Calculated properties

WMoS2Se2 (P3m1), -0.5% biaxial strain in the (0001) plane | DFT-LDA | harmonic mean of the directional hole effective masses: 0.737 m₀
wurtzite SiGe (P63mc, no. 186), (0001) plane strained biaxially by +3.6%, remaining dimensions unchanged | GFN1-xTB (tight binding) | strain energy E_s: 30.10 meV per atom | average in-plane stress (tensile positive): 5.124 GPa
InAl3Sb4 (Amm2, no. 38) | HSE06@PBE | computed band gap: 1.34 eV
BaSrHf2O6 (Pmm2, no. 25) | PBE+U | computed band gap: 3.58 eV
BaSrW2O8 (I-4, no. 82), (001)-plane biaxial strain: +2.25% | DFT-LDA | cell volume per atom: 15.2 Å^3/atom
CuSnO2, free-standing 2D crystal, uniaxial strain of +0.8% in the sheet plane, transverse to the shortest primitive vector | GGA-PBEsol | strain energy E_s: 0.302 meV per atom | uniaxial stress as force per unit width (positive for tension): 0.474 N/m
tetragonal barium titanate, under 8 GPa | AM05 | cell volume per atom: 12.2 Å^3/atom [lab value: BaTiO3 (P4mm) at ambient pressure: volume = 12.81 Å³/atom (298 K, diffraction)]
InAlBN3 (P3m1, no. 156) | HSEsol | computed E_g^dir: 2.222 eV
Te4Se5 (P1, no. 1), (100)-plane biaxial strain: -0.75% | GGA-PBEsol | strain energy E_s: 0.643 meV per atom | average in-plane stress (tensile positive): -0.473 GPa
HfSnO4 (Pmmn, no. 59) | AM05 (remark: doubtful: it includes the strain energy of another functional's geometry) | E_form: -2.53 eV per atom
MgCa2TeO6 (Fm-3m, no. 225) | GGA-PBEsol | effective mass of electrons: 0.39 m₀
LaLuO3 (P3m1), -1.6% biaxial strain in the (0001) plane | GGA-PBEsol | computed E_g^dir: 4.390 eV [lab value: unstrained LaLuO3 (perovskite, Pnma): optical gap = 5.6 eV]
LuIn3O6 (Cm, no. 8) | HSE06@PBE | computed band gap: 3.03 eV
In3Na5O4 (Pmm2, no. 25), uniaxial strain ∥ [010]: -0.5% | r2SCAN+D3(BJ) (remark: doubtful) | density of states within about 0.4 eV of the Fermi energy: 0.115 states/eV per atom
mercury chromium sulfide (Fd-3m, no. 227), uniaxial strain ∥ [001]: -1% | GGA-PBEsol | cell volume per atom: 18.7 Å^3/atom
TiSSe, free-standing 2D crystal, constrained to the MoSSe lattice | HSE06 hybrid DFT | computed band gap: 0.00 eV